Shear modulus: calculated and measured

B6O (R-3m): experiment: 204 GPa (isotropic average); 203 GPa (ceramic, 298 K, with <1% boron, extrapolated to zero porosity); 207 GPa (polycrystal, 99% dense, pulse-echo ultrasound); 206 GPa (polycrystal) | calculated: HSE06 hybrid DFT 222 GPa; GGA-PBE 207 GPa; GGA-PBEsol 207 GPa
tephroite (Mn2SiO4): experiment: 54.6 GPa (ultrasonic resonance); 54 GPa (olivine, single crystal, 298 K, isotropic average); 53.1 GPa (single crystal, 295 K, Brillouin spectroscopy); 54.5 GPa (300 K, isotropic average) | calculated: PBE0 51.7 GPa; DFT-LDA 46.3 GPa; HSE06 hybrid DFT 51.7 GPa
NbN (Fm-3m): experiment: 165 GPa (Voigt average of elastic constants measured by neutron scattering) | calculated: GGA-PBEsol 136.9 GPa; r2SCAN meta-GGA 131 GPa; HSE06 hybrid DFT 144.9 GPa
Mn3Al2Si3O12 (Ia-3d): experiment: 96.3 GPa (spessartite, garnet, single crystal, 298 K, 95 mol% spessartite); 93.35 GPa (garnet, 298 K, Hill average from single-crystal constants, resonance) | calculated: DFT-LDA 88 GPa; PBE0 93.3 GPa; GGA-PBEsol 83.3 GPa
B1 KF: experiment: 16.41 GPa (rock salt, 300 K, Hill average of single-crystal constants, ultrasonic pulse); 16 GPa; 16.4 GPa (single crystal, Voigt-Reuss-Hill average of single-crystal constants) | calculated: GGA-PBEsol 18.39 GPa; PBE0 17.8 GPa; r2SCAN meta-GGA 18.1 GPa
C15 ZrFe2 (Fd-3m): experiment: 75.6 GPa (C15 Laves, polycrystal, corrected for porosity, ultrasonic pulse-echo); 73.9 GPa (polycrystal, sound velocities) | calculated: DFT-LDA 71.2 GPa; HSE06 hybrid DFT 69.5 GPa; HSEsol 77.2 GPa
ilmenite-type MgSiO3: experiment: 132 GPa (ilmenite structure, 298 K, isotropic average) | calculated: r2SCAN meta-GGA 134 GPa; HSE06 hybrid DFT 133 GPa; DFT-LDA 133.7 GPa
celestine (SrSO4) (Pnma): experiment: 21.5 GPa (celestite, single crystal, 298 K, isotropic average); 21.4 GPa (celestite, isotropic polycrystal average) | calculated: r²SCAN+rVV10 25 GPa; r²SCAN+D3 21.6 GPa; SCAN 29 GPa
MgAlB14 (Imma): experiment: 160 GPa (ultrasonic) | calculated: r2SCAN meta-GGA 200 GPa
hcp Co (P63/mmc): experiment: 79 GPa | calculated: GGA-PBE 105 GPa; DFT-LDA 131.8 GPa; r2SCAN meta-GGA 79.46 GPa
Ruddlesden-Popper SrGd2Al2O7: experiment: 108.9 GPa (polycrystal, sound velocity) | calculated: r2SCAN meta-GGA 114 GPa
RbF (Fm-3m): experiment: 12.7 GPa (single crystal, Voigt-Reuss-Hill average of single-crystal constants); 13 GPa (rocksalt); 12.74 GPa (rock salt, single crystal, 300 K, Hill average from single-crystal constants, ultrasonic pulse); 12.84 GPa (rock salt, 295 K, Hill average of single-crystal constants, ultrasonic pulse) | calculated: MACE-MPA-0+D3(BJ) (machine-learned potential) 13.52 GPa; DFT-LDA 16.57 GPa; PBE+D4 13.71 GPa
Co2SiO4 (Pnma): experiment: 62 GPa (ultrasonic resonance) | calculated: PBE0 65 GPa; GGA-PBEsol 54.2 GPa; r2SCAN meta-GGA 60 GPa
Tl (P63/mmc): experiment: 2.7 GPa | calculated: DFT-LDA 6.85 GPa; GGA-PBEsol 6.28 GPa; r2SCAN meta-GGA 5.73 GPa
NiO (R-3m): experiment: 90.5 GPa (trigonal, single crystal, 296 K, Hill average from single-crystal constants, ultrasonic pulse) | calculated: DFT-LDA 75.63 GPa; r2SCAN meta-GGA 101.5 GPa; GGA-PBEsol 77.14 GPa
alpha-Na3AlF6: experiment: 27 GPa (polycrystal, 99.5% dense, resonance frequency and static compression) | calculated: r2SCAN meta-GGA 32 GPa; GGA-PBE 27 GPa; r²SCAN+rVV10 34 GPa